Calculated properties

Formula & Symmetry & Case & measured & Theory & Remark & Result \\
\hline
HfPS & Immm & - & - & r2SCAN+rVV10 & - & magnetic moment 0.00 μ_B/atom \\
triclinic bismuth niobate & - & - & volume 13.55 Å³/atom (diffraction) & HSE06 & - & volume 13.8 Å^3/atom \\
MnF3 (manganese trifluoride) & C2/c & - & volume 12.55 Å³/atom (diffraction) & r2SCAN+rVV10 & - & volume 12.1 Å^3/atom \\
TaNb & Cmmm & (111) surface & - & r2SCAN & - & electron work function 4.70 eV \\
Ag8In8OTe7Se8 & C2 & - & - & HSEsol & - & volume 28.5 Å^3/atom \\
TlCu7In8S16 & I-4 & - & - & r2SCANh & - & theoretical Eg 0.56 eV \\
ScMoO2 & C2/c & - & - & r2SCAN+U & - & theoretical Eg 0.40 eV \\
GdPtIn2 & Cmcm & - & - & r2SCAN & - & volume 22.3 Å^3/atom \\
CaLa2Ni6 & P-3m1 & - & - & r2SCAN & - & incompressibility 106 GPa \\
Bi4CdTe7 & P-3m1 & - & - & optB86b-vdW & - & volume 33.5 Å^3/atom \\
TiPt7 & I4/mmm & (112) face & - & r2SCAN & - & electron work function 4.98 eV \\
Na2Sn2Se3 & I2_13 & - & - & r2SCANh & - & volume 27.6 Å^3/atom \\
HgAs2O6 & P-31m & - & - & HSE06 & - & theoretical Eg 2.57 eV \\
Hg2In2Te & R-3m & (01-15) face & - & r2SCAN+rVV10 & - & γ_surf 0.41 J/m² \\
CaMgBi2 & P4/nmm & (102) face & - & RPBE & - & H adsorption energy (RPBE) 0.34 eV \\
WPd3 & I4/mmm & - & - & r2SCAN & - & mass density 14.14 g/cm³; energy relative to the most stable decomposition products 96 meV per atom; E_coh per atom 5.06 eV atom⁻¹; DOS at the Fermi level 0.64 per eV per atom \\
LiCuGa2Se4 & I-4 & - & - & r2SCAN & - & magnetic moment 0.00 μ_B/atom \\
ZnSc2O4 spinel & - & - & - & r2SCAN & - & ΔHf -3.19 eV atom⁻¹ \\
K2GeF6 & P63mc & - & - & TASK & - & theoretical Eg,dir^TASK − Eg,fund^TASK 0.00 eV \\
Li2Sn2Se3 & C2/m & - & - & r2SCAN & - & volume 24.8 Å^3/atom \\
Ba2PdAl & R3m & - & - & r2SCAN+rVV10 & the magnetic order is undecided & largest atomic magnetic moment 0.07 μ_B; saturation magnetization 0.06 T; magnitude of the spin polarisation of the Fermi-level density of states 36 % \\
AgAsS & Pnma & - & - & r2SCAN & - & E_form of the lowest-energy stoichiometric antisite pair 2.09 eV \\
Sr5W3O14 & Cc & - & - & HSE06 & - & theoretical minimum direct energy gap 4.16 eV; theoretical electronic band gap Eg with SOC included 3.93 eV; mass density 6.37 g/cm³; energy relative to the most stable decomposition products 56 meV per atom \\
TiV2C3 & C2/m & (131) face, slab: large & - & the study of adsorption in BEEF-vdW (on RPBE's structures) & - & Bayesian error estimate σ for the adsorption energy of hydrogen (BEEF-vdW) 0.10 eV \\
Rb2BaTa2O7 & I4/mmm & - & - & r2SCAN & - & volume 15.4 Å^3/atom \\
LaIr & P6_3/mmc & (10-11) face & - & r2SCAN & - & γ_surf 1.18 J/m² \\
TiMoN2 & P-6m2 & - & - & r2SCAN & - & incompressibility 321 GPa \\
EuPd2Al3 & P6/mmm & (30-31) face & - & r2SCAN & - & γ_surf 1.26 J/m² \\
KZn4P3 & R-3m & - & volume 20.19 Å³/atom (200 K, diffraction) & r2SCAN & - & volume 19.9 Å^3/atom \\
Pm2Ga2Se & R-3m & - & - & HSE06+D3 & - & ΔHf -1.45 eV atom⁻¹ \\
ordered Ga0.5Al0.5Sb & P-4m2 & - & - & evGW0 from r2SCAN & - & minimum vertical QP gap in eigenvalue-only self-consistent GW with fixed W (evGW0) 1.50 eV \\
LaRu3B2 & P6/mmm & (10-11) face & - & r2SCAN & - & electron work function 3.48 eV \\